Simulation summary

Formula	Space group	Case	Method	Volume per atom [Å³ per atom]	lab value
NbW2Mo2	Fmmm	[100] axis strained uniaxially by +2%	PET-MAD-S 1.6 (machine-learned potential)	16	-
trigonal Mg3Sb2	-	-	PBE+D3(BJ)	25	volume 26.18 Å³/atom (diffraction)
V2OTeI2	Pmm2	-	rev-vdW-DF2	23	-
Li2SrNb2O7	I4/mmm	-	GGA-PBE	12	volume 11.76 Å³/atom (diffraction)
rock-salt ZrN	Fm-3m	-	optB88-vdW	12	volume 11.99 Å³/atom (diffraction)
1T-PtSe2	P-3m1	P = 3 GPa	vdW-DF-cx	20	PtSe2 (P-3m1) at ambient pressure: volume 20.18 Å³/atom (diffraction)
TiSnSi2O8	Pmmm	-	rigid-ion Morse (force field)	10	-
Cs2RbBiF6	Fm-3m	-	r²SCAN	24	volume 22.96 Å³/atom (diffraction)
CuBiPCl	Pmn2_1	-	GGA-PBEsol	22	-
3R-LiTiS2	-	-	GGA-PBEsol	15	LiTiS2 (P-3m1): volume 16.03 Å³/atom (diffraction)
α-quartz SiO2	-	P = 5 GPa	non-SCC DFTB (tight binding)	11	SiO2 (P3221) at ambient pressure: volume 12.58 Å³/atom (298 K, diffraction)
TiSSe	P6_3mc	-	optB88-vdW	21	-
AuNaTe4	P2/c	P = 8 GPa	GGA-PBE	26	-
ordered TaMoSe2.5Te1.5	P3m1	-	PBE+D3(BJ)	22	-
Cs2LiYF6	Fm-3m	-	SevenNet-0 (machine-learned potential)	18	-
TiSi3O8	P-4m2	P = 6 GPa	GGA-PBE	18	-
B2 RuAl	Pm-3m	-	LAK	14	volume 13.39 Å³/atom (diffraction)
Ti2SnMoS8	C2/m	-	MACE-MPA-0 (machine-learned potential)	21	-
K4P3	Cmcm	-	GGA-PBE	31	volume 29.86 Å³/atom (diffraction)
AuTlO2	P63/mmc	-	GGA-PBE	17	-
chalcopyrite ZnGeP2	I-42d	-	PBE+U	20	volume 20.05 Å³/atom (diffraction)
CdBeTiPb2	P4/nmm	-	PET-OMat-S (machine-learned potential)	24	-
SnSi2CGe2	Imm2	+2.4% (001) biaxial strain	GGA-PBEsol	20	-
KHgCl3	Pm-3m	at 0.5 GPa	RPBE	31	-
K2ZrMoO6	P4/mmm	at 6 GPa	GGA-PBEsol	13	-
SrBi2O6	P-31m	[0001] axis strained uniaxially by +1.5%	BLYP	18	unstrained SrBi2O6 (P-31m): volume 15.77 Å³/atom (diffraction)
HfPtTe4	P2/m	P = 2 GPa	rVV10	28	-
TiGe2O6	C222	P = 7.5 GPa	PET-OMat-S (machine-learned potential)	17	-
Li4GeO4	P-1	-1% (001) biaxial strain	rigid-ion Morse (force field)	10	unstrained Li4GeO4 (Cmcm): volume 9.60 Å³/atom (diffraction)
SbTe4	P4/mcc	-	vdW-DF-cx	32	-
In4Al2B2Sb3As5	Amm2	-	GGA-PBEsol	25	-
Zn2Cd4SeTe5	Pmm2	+1.6% biaxial strain in the (010) plane	Stillinger-Weber (force field)	32	-